| compound | space group | system | theory | remark | v_L (polycrystal) [km/s] | shear sound speed (polycrystalline) [km/s] | Debye temperature derived from elastic moduli [K] | observed |
|---|---|---|---|---|---|---|---|---|
| TaFe2Ni2Zn | P-4m2 | 2 + 2 superlattice | LDA | doubtful | 5.787 | 2.936 | 434.1 | - |
| cubic cerium(IV) oxide | - | - | HSE06 | - | 6.621 | 3.376 | 477.9 | longitudinal speed of sound 6.357 km/s (cubic fluorite, ceramic, ultrasonic time of flight in Paris-Edinburgh press), transverse speed of sound 3.39 km/s (cubic fluorite, ceramic, ultrasonic time of flight in Paris-Edinburgh press), Debye temperature 455 K (polycrystal, calorimetric, T^3 term of the heat capacity below 10 K) |
| Zn2C | Fm-3m | - | PBEsol+D3 | - | 5.662 | 3.157 | 469.1 | - |